Computed values

HfTaNbN3 (space group P21/m), -1.6% uniaxial strain along [100]
functional: DFT-PBEsol
volume: 11 Å³ per atom

NaCl-type LaS, under an applied pressure of 3 GPa
functional: DFT-PBE
volume: 25 Å³ per atom
experimental value: LaS (Fm-3m) at ambient pressure: volume = 25.08 Å³/atom (diffraction)

SnGe3 (space group P-4m2)
functional: PET-OMat-S (machine-learned potential)
volume: 27 Å³ per atom

NbW3O8 (space group Cmmm), +4.5% uniaxial strain along [001]
functional: PET-OMAD-S (machine-learned potential)
remark: doubtful: the cells may differ in a second way, such as a distortion that only some of them made, so their differences needn't come from the stated change
volume: 11 Å³ per atom

PtTiSi$_4$ (space group R$\bar{3}$m)
functional: PET-OMat-S (machine-learned potential)
volume: 16 Å³ per atom

TiCaO$_3$ (space group Amm2)
functional: DFT-PBEsol
volume: 12 Å³ per atom
experimental value: TiCaO3 (Pnma): volume = 11.18 Å³/atom (298 K, diffraction)

beta′-AgMg
functional: EAM (force field)
volume: 20 Å³ per atom
experimental value: volume = 17.64 Å³/atom (diffraction)

MoW$_2$Si$_6$ (space group Fmmm), [001] axis strained uniaxially by +0.75%
functional: DFT-PBEsol
volume: 13 Å³ per atom

CuPt-ordered AlInP$_2$ (space group R3m), under an applied pressure of 2 GPa
functional: GFN1-xTB (tight binding)
volume: 23 Å³ per atom

chalcopyrite ZnSiP$_2$
functional: WC
volume: 19 Å³ per atom

Ga4PSb2As (space group Pm)
functional: DFT-PBE
volume: 26 Å³ per atom

HfGeTiSiO$_8$ (space group I$\bar{4}$m2)
functional: BLYP
volume: 12 Å³ per atom